Simulation summary

Crystal & Symmetry & Functional & Average volume per atom [Å3/atom] & observed \\
\hline
K2Sn2O3 & I213 & r2SCAN+rVV10 & 20.2 & K2Sn2O3 (R-3m): volume 21.28 Å³/atom (diffraction) \\
Hg3Pt2Ir3Te6 & Cmcm & r²SCAN & 24.0 & - \\
Pt2SnGe2 & P63/mmc & r²SCAN & 18.9 & - \\
Ti2InN & P-3m1 & r²SCAN & 14.4 & - \\
AcRh2Si2 & P21/c & r²SCAN & 19.8 & - \\
Be3Ga2Si6O18 & C222 & r²SCAN & 12.9 & - \\
Zr2TlB3 & P-3m1 & r²SCAN & 13.7 & - \\
Pr4Th6H6Se15 & P63/m & r²SCAN & 22.2 & - \\
La3Mg4Cd4Hf2Ta3O24 & P1 & HSEsol & 12.1 & - \\
LaVO3 & Pnma & r2SCAN+U & 12.1 & volume 12.11 Å³/atom (diffraction) \\
Ba3SbBO3 & P63/mmc & r2SCAN+rVV10 & 24.4 & - \\
AuAl & P4/nmm & r²SCAN & 16.8 & - \\
SnI2 & P-3m1 & HSE06+D3 & 38.7 & - \\
Rb3Al2AsSe3 & Pnma & r2SCAN+rVV10 & 31.1 & - \\
Cs5AgP2 & P63/mmc & r2SCAN+rVV10 & 39.8 & - \\
Cd17Te2 & P321 & r2SCAN+rVV10 & 24.6 & - \\
Be9C3N2 & Pnnm & r²SCAN & 6.8 & - \\
Sc2GeSe & I41/amd & r²SCAN & 20.8 & - \\
NaBiTi2O6 & Pmc21 & r2SCAN+U & 11.6 & - \\
Cu2Au5In & I4/mmm & r²SCAN & 16.6 & - \\
Sr7Ru2O12 & P21212 & r²SCAN & 15.0 & - \\
ZrTiCo4 & F-43m & r²SCAN & 13.2 & - \\
Ti19N20 & I4/m & r²SCAN & 9.6 & - \\
Li6PbZnF12 & R-3 & r2SCAN+rVV10 & 11.1 & - \\
Mg4MnGe3O12 & R-3 & r2SCAN+U & 9.7 & - \\
Y8HfN11 & Cmm2 & r²SCAN & 14.5 & - \\
HoPSe4 & P-1 & r2SCAN+rVV10 & 26.8 & - \\
BiF5 & Cmc21 & HSE06+D3 & 16.0 & BiF5 (I4/m): volume 15.26 Å³/atom (diffraction) \\
Sc2TaS6 & R-3 & vdW-DF-cx & 20.4 & - \\
TlZn2RhSe4 & R-3m & r²SCAN & 22.9 & - \\
UZrC2 & P4/mmm & r²SCAN & 14.3 & - \\
Nb15VMn15Si & R3m & r²SCAN & 14.1 & - \\